Simulation summary

At the PET-OMat-S (machine-learned potential) level, tetragonal HfTiMoAg (P4mm, no. 99) shows a single-crystal elastic constant C44 of 40.16 GPa, a VRH Poisson's ratio of 0.351, a polycrystalline P-wave velocity of 4.211 km s⁻¹, a transverse sound velocity v_t of the polycrystalline aggregate of 2.019 km s⁻¹ and a Debye temperature from elastic wave velocities of 257.9 K.
According to PBEsol, tetragonal SrNiSnN (P4/nmm, no. 129) has a single-crystal elastic constant C44 of 17.09 GPa, a VRH Poisson's ratio of 0.353, a polycrystalline P-wave velocity of 4.515 km s⁻¹, a transverse sound velocity v_t of the polycrystalline aggregate of 2.152 km s⁻¹ and a Debye temperature from elastic wave velocities of 275.1 K.
At the PET-MAD-S 1.6 (machine-learned potential) level, tetragonal MgHg2Zn2S5 (I-4m2, no. 119) shows a single-crystal elastic constant C44 of 27.84 GPa, a VRH Poisson's ratio of 0.352, a polycrystalline P-wave velocity of 4.157 km s⁻¹, a transverse sound velocity v_t of the polycrystalline aggregate of 1.985 km s⁻¹ and a Debye temperature from elastic wave velocities of 234.8 K.
At the PET-OMat-S (machine-learned potential) level, hexagonal Hf4AgSnN2 (P-6m2, no. 187) shows a single-crystal elastic constant C44 of 68.21 GPa, a VRH Poisson's ratio of 0.298, a polycrystalline P-wave velocity of 4.404 km s⁻¹, a transverse sound velocity v_t of the polycrystalline aggregate of 2.363 km s⁻¹ and a Debye temperature from elastic wave velocities of 308.5 K.
At the rVV10 level, In2SSe2 (R-3m) shows a single-crystal elastic constant C44 of 12.28 GPa and a VRH Poisson's ratio of 0.304.
At the MACE-MPA-0 (machine-learned potential) level, rhombohedral Zr2InN (R3m, no. 160) shows a single-crystal elastic constant C44 of 64.53 GPa, a VRH Poisson's ratio of 0.299, a polycrystalline P-wave velocity of 5.625 km s⁻¹, a transverse sound velocity v_t of the polycrystalline aggregate of 3.012 km s⁻¹ and a Debye temperature from elastic wave velocities of 385.6 K.
As measured, ZrIrSb (F-43m) has a longitudinal speed of sound of 4.479 km/s (polycrystal, 97% dense, 295 K, ultrasonic measurement), a transverse speed of sound of 2.486 km/s (polycrystal, 97% dense, 295 K, ultrasonic measurement) and a Debye temperature of 297 K (polycrystal, 97% dense, from elastic constants, from ultrasonic sound speeds). According to PBEsol, half-Heusler ZrIrSb has a single-crystal elastic constant C44 of 77.97 GPa, a VRH Poisson's ratio of 0.303, a polycrystalline P-wave velocity of 4.942 km s⁻¹, a transverse sound velocity v_t of the polycrystalline aggregate of 2.629 km s⁻¹ and a Debye temperature from elastic wave velocities of 318.3 K.
According to SevenNet-0 (machine-learned potential), hexagonal Hf2PbN (P63/mmc, no. 194) has a single-crystal elastic constant C44 of 31.50 GPa, a VRH Poisson's ratio of 0.371, a polycrystalline P-wave velocity of 3.814 km s⁻¹, a transverse sound velocity v_t of the polycrystalline aggregate of 1.726 km s⁻¹ and a Debye temperature from elastic wave velocities of 223.2 K.
At the GFN1-xTB (tight binding) level, rhombohedral Ga3Al2As4Sb (R3m, no. 160) shows a single-crystal elastic constant C44 of 22.90 GPa, a VRH Poisson's ratio of 0.321, a Vickers hardness predicted by an empirical model of 3.641 GPa, a polycrystalline P-wave velocity of 4.392 km s⁻¹, a transverse sound velocity v_t of the polycrystalline aggregate of 2.257 km s⁻¹ and a Debye temperature from elastic wave velocities of 260.9 K.
According to SevenNet-0 (machine-learned potential), tetragonal Ir2ZnSi (P4/mmm, no. 123) has a single-crystal elastic constant C44 of 54.64 GPa, a VRH Poisson's ratio of 0.421, a polycrystalline P-wave velocity of 5.001 km s⁻¹, a transverse sound velocity v_t of the polycrystalline aggregate of 1.845 km s⁻¹ and a Debye temperature from elastic wave velocities of 257.5 K.
According to PET-OMAD-S (machine-learned potential), trigonal Mg2Zn2S3Te (P3m1, no. 156) has a single-crystal elastic constant C44 of 17.59 GPa, a VRH Poisson's ratio of 0.337, a polycrystalline P-wave velocity of 4.783 km s⁻¹, a transverse sound velocity v_t of the polycrystalline aggregate of 2.374 km s⁻¹ and a Debye temperature from elastic wave velocities of 278.9 K.
At the PET-OMAD-S (machine-learned potential) level, rhombohedral ScCdAlO4 (R3m, no. 160) shows a single-crystal elastic constant C44 of 20.35 GPa, a VRH Poisson's ratio of 0.393, a polycrystalline P-wave velocity of 6.554 km s⁻¹, a transverse sound velocity v_t of the polycrystalline aggregate of 2.750 km s⁻¹ and a Debye temperature from elastic wave velocities of 407.4 K.
According to PET-OMat-S (machine-learned potential), tetragonal Ti2TaRh (P4/mmm, no. 123) has a single-crystal elastic constant C44 of 81.77 GPa and a VRH Poisson's ratio of 0.390.
According to PET-MAD-S 1.6 (machine-learned potential), rhombohedral In7P6As (R3m, no. 160) has a single-crystal elastic constant C44 of 24.93 GPa, a VRH Poisson's ratio of 0.303, a Vickers hardness predicted by an empirical model of 4.334 GPa, a polycrystalline P-wave velocity of 4.584 km s⁻¹, a transverse sound velocity v_t of the polycrystalline aggregate of 2.435 km s⁻¹ and a Debye temperature from elastic wave velocities of 273.2 K.
At the MACE-MPA-0 (machine-learned potential) level, tetragonal AuAg2In (I4/mmm, no. 139) shows a single-crystal elastic constant C44 of 22.87 GPa and a VRH Poisson's ratio of 0.396.
According to PET-OMAD-S (machine-learned potential), ZrAuGe (P-6m2) has a single-crystal elastic constant C44 of 63.22 GPa, a highest phonon frequency at q = 0 for the cell used in the calculation of 224.7 1/cm, a VRH Poisson's ratio of 0.344, a polycrystalline P-wave velocity of 4.194 km s⁻¹, a transverse sound velocity v_t of the polycrystalline aggregate of 2.044 km s⁻¹ and a Debye temperature from elastic wave velocities of 260.9 K.
According to MACE-MPA-0 (machine-learned potential), hexagonal CsY2TlTe4 (P-6m2, no. 187) has a single-crystal elastic constant C44 of 14.47 GPa, a VRH Poisson's ratio of 0.272, a polycrystalline P-wave velocity of 2.902 km s⁻¹, a transverse sound velocity v_t of the polycrystalline aggregate of 1.625 km s⁻¹ and a Debye temperature from elastic wave velocities of 160.2 K.
At the PET-OMat-S (machine-learned potential) level, trigonal Ca2Zn3 (P-3m1, no. 164) shows a single-crystal elastic constant C44 of 13.73 GPa, a VRH Poisson's ratio of 0.252, a polycrystalline P-wave velocity of 3.743 km s⁻¹, a transverse sound velocity v_t of the polycrystalline aggregate of 2.156 km s⁻¹ and a Debye temperature from elastic wave velocities of 239.0 K.
According to PET-OMAD-S (machine-learned potential), tetragonal CaRu2P2 (I4/mmm, no. 139) has a single-crystal elastic constant C44 of 72.54 GPa, a highest phonon frequency at q = 0 for the cell used in the calculation of 408.8 1/cm, a VRH Poisson's ratio of 0.212, a polycrystalline P-wave velocity of 5.844 km s⁻¹, a transverse sound velocity v_t of the polycrystalline aggregate of 3.531 km s⁻¹ and a Debye temperature from elastic wave velocities of 464.8 K.
According to MACE-MPA-0 (machine-learned potential), rhombohedral MgAl2HfO6 (R3, no. 146) has a single-crystal elastic constant C44 of 85.99 GPa, a VRH Poisson's ratio of 0.266, a polycrystalline P-wave velocity of 7.060 km s⁻¹, a transverse sound velocity v_t of the polycrystalline aggregate of 3.984 km s⁻¹ and a Debye temperature from elastic wave velocities of 612.5 K.
At the PET-MAD-S 1.6 (machine-learned potential) level, trigonal Ag3HF2 (P-3m1, no. 164) shows a single-crystal elastic constant C44 of 7.23 GPa, a VRH Poisson's ratio of 0.451, a polycrystalline P-wave velocity of 3.365 km s⁻¹, a transverse sound velocity v_t of the polycrystalline aggregate of 1.009 km s⁻¹ and a Debye temperature from elastic wave velocities of 146.5 K.
According to PBEsol, ZnInAsSe (R3m) has a single-crystal elastic constant C44 of 22.66 GPa, a VRH Poisson's ratio of 0.306, a polycrystalline P-wave velocity of 4.120 km s⁻¹, a transverse sound velocity v_t of the polycrystalline aggregate of 2.177 km s⁻¹ and a Debye temperature from elastic wave velocities of 246.3 K.
According to PET-OMAD-S (machine-learned potential), tetragonal VMo2B2 (P4/mbm, no. 127) has a single-crystal elastic constant C44 of 195.0 GPa, a VRH Poisson's ratio of 0.232, a polycrystalline P-wave velocity of 7.906 km s⁻¹, a transverse sound velocity v_t of the polycrystalline aggregate of 4.671 km s⁻¹ and a Debye temperature from elastic wave velocities of 701.1 K.
According to SevenNet-0 (machine-learned potential), tetragonal Pt4Pd3Si (I4/mmm, no. 139) has a single-crystal elastic constant C44 of 35.82 GPa, a VRH Poisson's ratio of 0.435, a polycrystalline P-wave velocity of 3.846 km s⁻¹, a transverse sound velocity v_t of the polycrystalline aggregate of 1.304 km s⁻¹ and a Debye temperature from elastic wave velocities of 178.5 K.